Computed values

| compound | space group | case | method | result | experimental value |
|---|---|---|---|---|---|
| PbSrRu$_2$O$_6$ | No. 44 | - | SevenNet-l3i5 (machine-learned potential) | frequency of the lowest Γ-point optical mode (negative values denote imaginary frequencies) 71.91 cm^-1 | - |
| MnCoTe2S2 | Pm | - | PET-OMat-S (machine-learned potential) | frequency of the lowest Γ-point optical mode (negative values denote imaginary frequencies) 108.3 cm^-1 | - |
| PtH$_4$ | No. 109 | -2% biaxial strain parallel to (001) | PET-OMAD-S (machine-learned potential) | frequency of the lowest Γ-point optical mode (negative values denote imaginary frequencies) 115.1 cm^-1 | - |
| cubic SrTiO3 | Pm-3m | -1% biaxial strain in the (111) plane | DFT-PBE | frequency of the lowest Γ-point optical mode (negative values denote imaginary frequencies) -118.1 cm^-1; average ε$_∞$ 6.329; directionally averaged long-wavelength refractive index 2.516; birefringence Δn (n$_e$ − n$_o$) 0.012 | unstrained SrTiO3 (Pm-3m): electronic permittivity = 5.8 (powder, infrared reflectivity fit); unstrained SrTiO3 (cubic perovskite, Pm-3m): refractive index = 2.38 (single crystal, n0); unstrained SrTiO3 (phase not stated): size of the birefringence = 0.001 (single crystal, 99% 18O-substituted, ferroelectric, approximate low-temperature maximum, zero field, rotating analyzer) |
| SrCaTi2O6 | I-42m | -1.2% biaxial strain in the (001) plane | DFT-r2SCAN | frequency of the lowest Γ-point optical mode (negative values denote imaginary frequencies) -51.45 cm^-1; average ε$_∞$ 5.643; directionally averaged long-wavelength refractive index 2.376; birefringence Δn (n$_e$ − n$_o$) -0.007 | - |
| YAlN2 | R-3m | - | DFT-PBE | frequency of the lowest Γ-point optical mode (negative values denote imaginary frequencies) 156.1 cm^-1; average ε$_∞$ 8.061; directionally averaged long-wavelength refractive index 2.839; birefringence Δn (n$_e$ − n$_o$) 0.044 | - |
| NiTi | No. 11 | -4.5% biaxial strain parallel to (010) | DFT-PBE | frequency of the lowest Γ-point optical mode (negative values denote imaginary frequencies) 153.7 cm^-1 | - |
| PbZrO$_3$ | No. 38 | +1.5% biaxial strain parallel to (100) | PET-MAD-S 1.6 (machine-learned potential) | frequency of the lowest Γ-point optical mode (negative values denote imaginary frequencies) -62.23 cm^-1 | - |
| CdZnSeTe | No. 160 | -3.6% biaxial strain parallel to (10-10) | DFT-PBE | frequency of the lowest Γ-point optical mode (negative values denote imaginary frequencies) 33.40 cm^-1 | - |
| TiMoRu$_3$Ni$_3$ | No. 99 | - | MACE-MPA-0 (machine-learned potential) | frequency of the lowest Γ-point optical mode (negative values denote imaginary frequencies) 109.3 cm^-1 | - |
| BaCo$_2$PAs | No. 107 | - | SevenNet-0 (machine-learned potential) | frequency of the lowest Γ-point optical mode (negative values denote imaginary frequencies) 73.13 cm^-1 | - |
| Pt$_3$N | No. 182 | - | DFT-PBEsol | frequency of the lowest Γ-point optical mode (negative values denote imaginary frequencies) 52.07 cm^-1 | - |
| antiperovskite Li$_3$OF | No. 221 | - | SevenNet-0 (machine-learned potential) | frequency of the lowest Γ-point optical mode (negative values denote imaginary frequencies) -229.8 cm^-1 | - |
| Ni$_3$Ag$_3$Sn$_2$ | No. 38 | - | MACE-MPA-0 (machine-learned potential) | frequency of the lowest Γ-point optical mode (negative values denote imaginary frequencies) 44.39 cm^-1 | - |
| zinc-blende InP | F-43m | +2% biaxial strain in the (001) plane | PET-OMat-S (machine-learned potential) | frequency of the lowest Γ-point optical mode (negative values denote imaginary frequencies) 274.3 cm^-1 | - |
| HfGeO$_4$ | No. 30 | - | DFT-PBE | frequency of the lowest Γ-point optical mode (negative values denote imaginary frequencies) 94.08 cm^-1; average ε$_∞$ 4.774; directionally averaged long-wavelength refractive index 2.185 | - |
| wurtzite AlN | P63mc | -0.8% biaxial strain in the (0001) plane | PBEsol+D3(BJ) | frequency of the lowest Γ-point optical mode (negative values denote imaginary frequencies) 230.6 cm^-1 | - |
| ordered AlP$_{0.5}$Sb$_{0.5}$ | No. 160 | pressurized to 8 GPa | DFT-r2SCAN | frequency of the lowest Γ-point optical mode (negative values denote imaginary frequencies) 65.16 cm^-1 | - |
| RuCoAl$_2$ | No. 123 | - | DFT (LDA) | frequency of the lowest Γ-point optical mode (negative values denote imaginary frequencies) 184.1 cm^-1 | - |
| TaPbSe$_2$ | No. 187 | uniaxial strain ∥ [11-20]: -3%, transverse dimensions constant | DFT-r2SCAN | frequency of the lowest Γ-point optical mode (negative values denote imaginary frequencies) 20.76 cm^-1 | - |
| ZrVN$_2$ | No. 187 | - | SevenNet-0 (machine-learned potential) | frequency of the lowest Γ-point optical mode (negative values denote imaginary frequencies) 112.7 cm^-1 | - |
| Ni$_4$AgCoSn$_2$ | No. 160 | - | PET-OMat-S (machine-learned potential) | frequency of the lowest Γ-point optical mode (negative values denote imaginary frequencies) 46.41 cm^-1 | - |
| HgPbSe2 | P4/mmm | on the lattice of HgPbS2 | vdW-DF2 | frequency of the lowest Γ-point optical mode (negative values denote imaginary frequencies) 21.58 cm^-1 | - |
| BaSrIrO$_4$ | No. 107 | - | MACE-MPA-0 (machine-learned potential) | frequency of the lowest Γ-point optical mode (negative values denote imaginary frequencies) 78.79 cm^-1 | - |